Simulation summary

Within DFT (PBE), Ga5In5NiLa2 (I-4m2) (-1.6% biaxial strain in the (001) plane) is found to have a density of states N(E) averaged over approximately EF ± 0.4 eV of 0.401 states/eV per atom, a strain energy Es of 4.374 meV/atom and a mean in-plane normal stress in the tension-positive convention of -1.621 GPa.
Within LAK, VZr3N4 (Pm-3m) (+1% biaxial strain in the (001) plane) is found to have a magnetic moment of 0.00 μ_B/atom.
Within DFT (PBEsol), SrAg2Si2 (I4/mmm) (+1% biaxial strain in the (001) plane) (remark: without LO-TO splitting) is found to have a top zone-centre optical mode of 397 cm⁻¹.
Within PET-OMAD-S (machine-learned potential), Cu6SbAsS8 (Pm) (-1.2% biaxial strain in the (100) plane) is found to have a strain energy Es of 2.401 meV/atom and a mean in-plane normal stress in the tension-positive convention of -1.755 GPa.
Within DFT (PBEsol), AlGaP2 (P3m1) (-2% uniaxial strain along [11-20]) is found to have a mean atomic volume of 20.1 Å^3/atom.
Within PET-OMAD-S+D3(BJ) (machine-learned potential), CuSbCl4 (C2/m) is found to have a heat of formation of -0.67 eV atom⁻¹.
Within DFT-LDA, CdSn3Cu2O6 (P4mm) (remark: doubtful) is found to have a maximum local spin moment of 0.003 Bohr magnetons.
Within optB86b-vdW, Sn5Ge3O8 (P4mm) (P4mm order with 17% unlike pairs) (remark: doubtful: it includes the strain energy of another functional's geometry) is found to have a ΔE relative to the Cm configuration of -0.970 meV/atom.
Within HSE06@PBE, Ba2HfZrO6 (P4/mmm) (on the lattice of Sr2HfZrO6) is found to have a computed VBM–CBM gap of 5.26 eV.
Cd2Ag3Zr3 (Pmm2) was studied in DFT (PBEsol), where its density of states N(E) averaged over approximately EF ± 0.2 eV equals 0.655 states/eV per atom.
AlIn2P3 (P-3m1) (P3m1 order with 17% unlike pairs) was studied in DFT (PBE), where its computed VBM–CBM gap equals 0.00 eV.
tetragonal RhTi (+1.2% biaxial strain in the (001) plane) was studied in PW91, where its density of states N(E) averaged over approximately EF ± 0.2 eV equals 1.300 states/eV per atom, its mean Fermi velocity ⟨vF⟩ equals 3.436 10⁵ m/s and its mean in-plane normal stress in the tension-positive convention equals 1.455 GPa.
Cd5PbSe6 (P3m1) (+2.4% biaxial strain in the (0001) plane, other dimensions held) was studied in DFT (PBE) (remark: doubtful), where its strain energy Es equals 8.909 meV/atom.
NbBiSe4 (P-6m2) was studied in PBE+D3(BJ), where its density of states N(E) averaged over approximately EF ± 0.2 eV equals 0.839 states/eV per atom.
Within TPSS, GeSSe (C2) is found to have a computed VBM–CBM gap of 1.76 eV.
SnSiO4 (Pmn21) (+1.2% biaxial strain in the (001) plane) was studied in rigid-ion Morse (force field), where its strain energy Es equals 3.548 meV/atom and its mean in-plane normal stress in the tension-positive convention equals 4.605 GPa.
In3Ag3Mg2 (P-6m2) (+2.4% biaxial strain in the (0001) plane) was studied in DFT-LDA, where its density of states N(E) averaged over approximately EF ± 0.2 eV equals 0.280 states/eV per atom, its strain energy Es equals 7.298 meV/atom and its mean in-plane normal stress in the tension-positive convention equals 2.448 GPa.
Within PBE+D3(BJ), BiBaS2F (P4/nmm) (on the lattice of SrBiS2F) (remark: doubtful) is found to have a mean clamped-ion dielectric constant of 12.45 and a n_avg (long-wavelength limit, mean over directions) of 3.529.
ZrSi2O6 (C222) was studied in DFT-LDA (remark: doubtful), where its hole effective mass (harmonic mean over directions) equals 1.878 m₀.
V2S3Se (P3m1) was studied in DFT (r2SCAN), where its density of states N(E) averaged over approximately EF ± 0.2 eV equals 0.173 states/eV per atom, its spin polarization near the Fermi level equals -39.28 % and its maximum local spin moment equals 0.977 Bohr magnetons.
GeFe2O4 (Fd-3m) (no spin) was studied in DFT (PBE) (remark: doubtful), where its density of states N(E) averaged over approximately EF ± 0.4 eV equals 0.830 states/eV per atom.
Ta6CN2 (P312) was studied in PET-OMAD-S (machine-learned potential), where its heat of formation equals -0.96 eV atom⁻¹.
cubic K2SiF6 (Fm-3m) (+3% biaxial strain in the (001) plane) was studied in DFT (r2SCAN), where its strain energy Es equals 3.076 meV/atom and its mean in-plane normal stress in the tension-positive convention equals 1.095 GPa.
SnZnCu2Se4 (P4mm) was studied in DFT-LDA, where its density of states N(E) averaged over approximately EF ± 0.2 eV equals 0.492 states/eV per atom.
Ca2NH (P-3m1) (-3% uniaxial strain along [0001]) was studied in DFT (PBEsol), where its strain energy Es equals 5.308 meV/atom and its tension-positive uniaxial stress equals -3.450 GPa.
niccolite (NiAs) (-2.4% biaxial strain in the (0001) plane) was studied in DFT-LDA, where its density of states N(E) averaged over approximately EF ± 0.2 eV equals 0.490 states/eV per atom, its strain energy Es equals 12.50 meV/atom and its mean in-plane normal stress in the tension-positive convention equals -6.391 GPa.
cubic HfSrO3 (Pm-3m) was studied in HSEsol, where its computed Eg (direct) equals 5.585 eV. When HfSrO3 (Pnma) is measured, the band gap is 6.1 eV (film, spectroscopic ellipsometry).
TaSiCSn (P3m1) was studied in DFT (r2SCAN) (remark: doubtful: it includes the strain energy of another functional's geometry), where its heat of formation equals 0.57 eV atom⁻¹.
Within DFT (PBEsol), wurtzite AlN (P63mc) (+3% uniaxial strain along [11-20]) is found to have a computed VBM–CBM gap of 3.89 eV. As measured, unstrained AlN (wurtzite, P63mc) has a band gap of 6.02 eV (298 K).
Zn3Mg2O5 (C2/m) (+1.5% shear strain between [010] and [100]) was studied in rigid-ion Morse (force field), where its strain energy Es equals 0.751 meV/atom and its shear stress equals 1.736 GPa.
LiBiSe2 (R-3m) was studied in DFT (PBEsol), where its mean atomic volume equals 23.5 Å^3/atom.
AlFeY2O6 (Fm-3m) (at 20 GPa) was studied in LAK, where its computed VBM–CBM gap equals 0.00 eV.